First-principles data

formula, space group, system, functional, result, experimental value
AlGaO₃, No. 148, "neutral point defect V_O, 40-atom cell", HSE06 hybrid DFT, calculated largest gap near E_F 4.412 eV; calculated occupied-unoccupied gap 4.412 eV, "AlGaO3 (alloy, R-3c): band gap = 6.45 eV (film, XPS energy-loss onset)"
Ti₅TlSe₈, No. 12, "neutral point defect V_Ti (site 3 of 3), 28-atom cell, from the pure elements", DFT (PBE), ΔE_f 2.18 eV, -
Bi₄Sb₄Se₆TeS₅, No. 6, -, PBE+D3, electron effective mass m* 0.29 m₀, -
D0a Ni₃Mo, -, "(1 0 0) surface, 6.2 Å film", DFT-LDA, E_vac − E_F 5.31 eV, -
PdAuAl4, R-3m, "(11-20) surface, 8.5 Å film", DFT (PBE), nearest-neighbor distance averaged over all atoms 2.541 Å; slab thickness between the outermost nuclei 6.256 Å; shortest interatomic contact 2.519 Å, -
ScYN₂, No. 123, -, DFT (PBE), lattice parameter a 3.349 Å; length of lattice vector c 4.722 Å; ρ 5.076 g/cc; nearest-neighbor distance averaged over all atoms 2.361 Å; shortest interatomic contact 2.361 Å, -
SnIn, No. 12, "(1 0 0) surface, 10.8 Å film", PET-OMat-S (machine-learned potential), surface formation energy 0.29 J/m2, -
Ge₄Si, No. 12, "point defect Ga_Ge (site 4 of 4), 1 in 24", PET-OMat-S (machine-learned potential), energy of substitution 0.19 eV, -